Benchmark for YbNi3 (R-3m)

Net moment: calculated: DFT-r2SCAN 0.335 μB/atom | experiment: 0.5 μB (saturation moment per atom)
Formation energy: calculated: DFT-r2SCAN -0.276 eV/atom | experiment: -104 kJ/mol, or -0.2695 eV/atom (formation enthalpy)